DFT results

r²SCAN+rVV10 run on cubic MoRu2Al in Fm-3m, No. 225 finished: atomic volume = 14.0 Å^3/atom
PBEsol run on hexagonal Ni3Pd in P-6m2, No. 187 finished: atomic volume = 11.7 Å^3/atom
EAM (force field) run on monoclinic Ti2AgAl5 in P2, No. 3 finished: atomic volume = 17.3 Å^3/atom
PET-MAD-S 1.6 (machine-learned potential) run on ScInB2O6 in R-3, +1.2% uniaxial strain along [1-100] finished: atomic volume = 10.3 Å^3/atom
PBEsol run on Sc2In2Al3N7 in R3m, -3% biaxial strain in the (0001) plane finished: atomic volume = 9.9 Å^3/atom
PET-OMat-S (machine-learned potential) run on orthorhombic Ta3Mn3Sb2 in Pmm2, No. 25, -2.4% (010) biaxial strain finished: atomic volume = 16.3 Å^3/atom
PBE run on tetragonal WGeSi in I4mm, No. 107 finished: atomic volume = 14.5 Å^3/atom
PBEsol run on LiPdAl2 in Fm-3m finished: atomic volume = 13.8 Å^3/atom; vs experimental value: volume 13.81 Å³/atom (diffraction)
MACE-MPA-0 (machine-learned potential) run on trigonal ordered AlP0.5As0.5 in P3m1, No. 156 finished: atomic volume = 22.1 Å^3/atom
revPBE+D3(BJ) run on 2H-CuInO2 in P6_3/mmc, No. 194, +3.6% (0001) biaxial strain finished: atomic volume = 14.6 Å^3/atom; vs experimental value: unstrained CuInO2 (R-3m): volume 13.60 Å³/atom (diffraction)
MACE-MPA-0 (machine-learned potential) run on tetragonal Sr3Ru2O7 in I4/mmm, No. 139, -2% axial strain in the [100] direction finished: atomic volume = 13.4 Å^3/atom; vs experimental value: unstrained Sr3Ru2O7 (I4/mmm): volume 12.96 Å³/atom (diffraction)
PBE run on monoclinic ordered NiGe0.5Si0.5 in P2_1/m, No. 11 finished: atomic volume = 13.0 Å^3/atom
PBE run on Cd2ZnS3 in P3m1 finished: atomic volume = 23.9 Å^3/atom
GFN1-xTB (tight binding) run on trigonal PbSi3C2Ge2 in P3m1, No. 156, external pressure of 4 GPa finished: atomic volume = 16.3 Å^3/atom
r2SCAN run on Pd2NiSi6 in I4/mmm finished: atomic volume = 15.0 Å^3/atom
PET-OMat-S (machine-learned potential) run on tetragonal ordered Al0.75In0.25N in I4/mmm, No. 139 finished: atomic volume = 9.7 Å^3/atom